DFT results

## SrSCl (C2/m)
r2SCAN+U results
energy of formation: -2.06 eV per atom

## EuF2 (Fm-3m)
r²SCAN results
energy of formation: -4.09 eV per atom
lab value: formation enthalpy = -1188 kJ/mol

## alpha-BaHf(PO<sub>4</sub>)<sub>2</sub>
r²SCAN results
energy of formation: -3.10 eV per atom

## Zr3ZnS (Cmcm)
r²SCAN results
energy of formation: -0.88 eV per atom

## orthorhombic Cu<sub>3</sub>TaTe<sub>2</sub>Se<sub>2</sub> (Cmm2, No. 35)
HSE06 results
energy of formation: -0.53 eV per atom

## orthorhombic Zr<sub>3</sub>BeN (Cmcm, No. 63)
r²SCAN results
energy of formation: -0.92 eV per atom

## orthorhombic ordered Hf<sub>0.5</sub>Ti<sub>0.5</sub>O<sub>2</sub> (P2<sub>1</sub>2<sub>1</sub>2, No. 18)
HSE06 results
energy of formation: -3.37 eV per atom
lab value: HfTiO4 (orthorhombic alpha-PbO2 type, disordered, Pbcn): formation enthalpy = -2034 kJ/mol (powder, 298 K, oxide-melt solution calorimetry with tabulated oxide enthalpies)

## tetragonal ordered Sr<sub>0.5</sub>Ca<sub>0.5</sub>WO<sub>4</sub> (I-4, No. 82)
r²SCAN results
energy of formation: -2.87 eV per atom